We ran PBE+rVV10L on PbSnO2 (Cmc21) (at 4.5 GPa) and found that its calculated energy band gap is 1.25 eV.
When MnIr2NiAl4 (Cmmm) is calculated with SevenNet-l3i5 (machine-learned potential), the wavenumber of the lowest-lying optical phonon at the Brillouin zone centre (negative if imaginary) is 63.53 cm^-1.
When an ultrathin sheet of Ga₄Te₂SeS (ε_biax = -2.4% in plane) is calculated with SCAN (remark: doubtful), the ionization potential is 5.26 eV.
We ran GW (G0W0 from PBEsol) on BN (boron nitride) (Fmm2) and found that its calculated minimum direct energy gap is 6.239 eV. Experiment gives BN (hexagonal layered, P63/mmc) a smallest direct gap of 6.36 eV (film, 300 K, photocurrent excitation spectroscopy).
We ran DFT (LDA) on a sheet of AlBCO and found that its calculated energy band gap is 1.25 eV.
We ran DFT (PBE) on LaYO₃ (lanthanum yttriate) (P3m1) (+2.4% equibiaxial strain in (0001), other strain components zero) (remark: doubtful) and found that its harmonic average of the effective mass of holes over crystal directions is 1.274 m0.
When Ge₂Si₅ (Cm) is calculated with hybrid DFT (HSE06), the calculated minimum direct energy gap is 1.287 eV.
We ran DFT (LDA) on 1T-TaS2 (P-3m1) (at 4 GPa) and found that its cell volume per atom is 16.8 Å3/atom. Experiment gives TaS2 (Fmm2) at ambient pressure a volume of 35.06 Å³/atom (diffraction).
When monoclinic caustic soda (P2₁/m) is calculated with DFT (PBEsol), the unit-cell edge length a is 3.407 Å, the unit-cell edge length b is 3.371 Å, the c-axis lattice parameter is 5.666 Å, the D_calc is 2.137 g/cm³, the mean nearest-neighbour distance is 1.419 Å and the lattice angle β of the conventional cell is 107.2 deg. Measurements on NaOH (Cmcm) find a density of 2.03 g/cm³.
When PrHg₂ (P6/mmm) is calculated with DFT (PBE) (remark: not the ground state), the total magnetic moment per atom is 0.90 Bohr magnetons per atom.
We ran DFT (PBEsol) on Ni₆CuAl (P4/mmm) (+3.6% shear, axes [001] and [110]) and found that its electronic density of states near the Fermi level (within about 0.2 eV) is 1.086 states/eV per atom, its spin polarisation in the vicinity of the Fermi level is -38.97 %, its highest spin magnetic moment among all atomic sites is 0.415 μ_B, its strain-induced change in total energy is 5.616 meV per atom and its shearing stress (τ) is 4.640 GPa.
We ran rev-vdW-DF2 on PbCdSe₂ (R3m) and found that its harmonic average of the effective mass of holes over crystal directions is 0.808 m0.